Computed values

| crystal | space group | case | functional | volume [Å³/atom] | observed |
|---|---|---|---|---|---|
| monoclinic C8H20AuF6N4P | No. 12 | - | rVV10 | 9.1 | volume = 9.40 Å³/atom (90 K, diffraction) |
| tetragonal Re3Fe7Ni2Pd2 | No. 99 | - | DFT-PBEsol | 12.2 | - |
| trigonal Co2PtCu4Al3 | No. 156 | - | MACE-MPA-0 (machine-learned potential) | 14.3 | - |
| hexagonal Mn3Ir | No. 194 | at 2 GPa | SevenNet-l3i5 (machine-learned potential) | 11.7 | - |
| monoclinic Ga4TaNb3O16 | No. 5 | -2.4% uniaxial strain along [001] | DFT-PBEsol | 10.5 | - |
| Sn2HfO4 | P42/mbc | - | vdW-DF3-opt2 | 17.3 | - |
| trigonal Cr2S3Se | No. 156 | - | r²SCAN+D3(BJ) | 16.9 | - |
| triclinic Cu3AgAl3 | No. 1 | P1 order with 42% unlike pairs | DFT-PBEsol | 13.6 | - |
| ZrV2Ti3Ge2Si | Amm2 | - | DFT-PBEsol | 15.6 | - |
| tetragonal IrMn | No. 123 | - | BEEF-vdW | 13.4 | volume = 13.53 Å³/atom (diffraction) |
| orthorhombic Zn3SSeTe | No. 44 | +1.5% uniaxial strain along [010] | DFT-r2SCAN | 23.6 | - |
| tetragonal TiPt2Al | No. 123 | -1% biaxial strain in the (001) plane | rev-vdW-DF2 | 14.7 | - |
| monoclinic La8Au2Ag | No. 12 | - | DFT-r2SCAN | 31.7 | - |
| IrCuAl2 | Cmme | - | HSEsol | 13.1 | - |
| CsKMgPb | Amm2 | - | r²SCAN-L | 44.4 | - |
| tetragonal CeCu2Si2 | No. 139 | - | DFT-PBEsol | 15.8 | volume = 16.59 Å³/atom (198 K, diffraction) |
| UCoSn5 | P4/mmm | - | PET-OMat-S (machine-learned potential) | 22.9 | - |
| tetragonal BaAl4 | No. 139 | +1.5% biaxial strain in the (001) plane | DFT-PBEsol | 23.4 | - |
| hexagonal Zr2Si | No. 194 | - | SevenNet-l3i5 (machine-learned potential) | 18.9 | Zr2Si (I4/mcm): volume = 19.39 Å³/atom (diffraction) |
| orthorhombic VPd2 | No. 71 | - | DFT-HSE06 | 14.0 | volume = 14.18 Å³/atom (diffraction) |
| orthorhombic La4PSbAs2 | No. 65 | - | DFT-r2SCAN | 30.6 | - |
| C2Cl4N3P | Cmcm | - | DFT (LDA) | 17.7 | - |
| monoclinic CoAlCl6 | No. 15 | - | r²SCAN+rVV10 | 20.9 | - |
| cubic Cr4NiGaS8 | No. 216 | - | DFT-r2SCAN | 17.4 | - |